1. Cd5ZnO6 [P-3m1]: MACE-MPA-0+D3(BJ) (machine-learned potential) formation energy -1.24 eV per atom
2. ZrTiSi2 (zirconium titanium silicide) [P2_1/m]: DFT (PBE) shortest distance from Si to its first shell of neighbours 2.428 Å, longest distance from Si to its first shell of neighbours 2.862 Å
3. Al1 As2 In2 Sb1 [P3m1], (0001) plane strained biaxially by -0.8%: DFT (PBEsol) lowest optical phonon at the zone centre (negative if imaginary) 29.91 cm⁻¹
4. GaAlP2 (gallium aluminum phosphide) [P3m1]: DFT (PBE) lattice constant a 3.882 Å, lattice constant c 6.385 Å, density 3.162 g/cm³, mean distance to the nearest neighbour 2.380 Å, shortest distance from P to its first shell of neighbours 2.376 Å, longest distance from P to its first shell of neighbours 2.393 Å
5. Pt3Ni2Ge2Si3 [Cmmm]: PET-OMat-S (machine-learned potential) (remark: doubtful: it includes the strain energy of another functional's geometry) formation energy -0.26 eV per atom
6. YNbO4 (yttrium niobium oxide) [Imm2]: DFT-LDA computed smallest direct gap 3.900 eV [experiment: YNbO4 (C2/c): optical gap 4.4 eV (luminescence excitation spectrum)]
7. TaN (tantalum nitride) [P6_3/mmc]: DFT-LDA density of states within about 0.2 eV of the Fermi level 0.252 states/eV per atom
8. Hf1 O4 Si1 [P2]: SevenNet-l3i5+D3(BJ) (machine-learned potential) formation energy -3.03 eV per atom [experiment: Hf1 O4 Si1 (I41/amd): formation enthalpy -2050 kJ/mol (powder, 298 K, drop solution calorimetry)]
9. intermetallic NiTa2 [Fm-3m]: WC density of states within about 0.2 eV of the Fermi level 1.214 states/eV per atom
10. Al2 B2 P1 Sb3 [P-6m2]: PBE+D3(BJ) formation energy 0.64 eV per atom
11. Ge5 Si1 [P3m1], pressurized to 1.5 GPa: DFT (PBEsol) lattice constant a 3.965 Å, lattice constant c 9.698 Å, density 4.921 g/cm³, mean distance to the nearest neighbour 2.416 Å, shortest distance from Si to its first shell of neighbours 2.391 Å, longest distance from Si to its first shell of neighbours 2.414 Å
12. beta-CuCl, under uniaxial strain of -2% in the [1-100] direction: PBE+D3(BJ) (remark: without LO-TO splitting) highest zone-center phonon frequency 271 cm⁻¹ [experiment: unstrained CuCl (F-43m): highest zone-centre phonon 166 cm⁻¹ (4.2 K, inelastic neutron scattering)]
13. C1 Ge3 Pb1 Si3 [R3m]: r2SCAN meta-GGA density 5.396 g/cm³, mean distance to the nearest neighbour 2.200 Å, lattice constant a 7.621 Å, lattice constant c 9.569 Å, mean distance from the Pb site to its 4 nearest neighbours 2.546 Å
14. SnZnS2 (tin zinc sulfide) [P-6m2]: DFT-LDA mean electron effective mass 0.64 electron masses
15. LaGaSe3 (lanthanum gallium selenide) [Imma]: DFT (PBE) computed band gap 0.00 eV
16. HfZrNb2O8 [P2/m], -1.5% uniaxial strain along [010]: PET-OMAD-S (machine-learned potential) volume 10.4 Å³ per atom
17. Ge1 Hf1 O4 [P-4m2], pressurized to 3 GPa: PBE0@PBE computed smallest direct gap 3.540 eV
18. C1 O6 Si2 [C222]: mBJ (remark: doubtful) hole mass (harmonic mean over directions) 3.342 m_e
19. PbO, sheet, +2% uniaxial strain along a shortest lattice vector, other dimensions held: PBE+D3(BJ) electron affinity 2.07 eV
20. intermetallic Ti5Cr2Cu21 [P-3m1]: DFT (PBE) volume 13.3 Å³ per atom
21. intermetallic CoPt [Pm-3m]: DFT (PBEsol) density of states within about 0.2 eV of the Fermi level 1.727 states/eV per atom, mean Fermi velocity 2.348 10⁵ m/s, spin polarisation near the Fermi level -88.54 %, largest spin moment on one atom 2.044 μB [experiment: CoPt (CuAuI type, P4/mmm): ordered moment 1.6 μB (for Co, atomically ordered)]
22. Mo3ReS8 [Pm], +1.6% biaxial strain in the (001) plane: PBE+D3(BJ) lattice constant a 5.551 Å, lattice constant b 3.188 Å, lattice constant c 11.99 Å, density 5.786 g/cm³, mean distance to the nearest neighbour 2.398 Å, shortest distance from Mo to its first shell of neighbours 2.400 Å
23. In3NPAs [P3m1]: PET-OMat-S (machine-learned potential) bulk modulus 62 GPa
24. Ta2Nb2Mo2C3 (tantalum niobium molybdenum carbide) [C2/m], (001) plane strained biaxially by -3%: MACE-MPA-0 (machine-learned potential) volume 13.0 Å³ per atom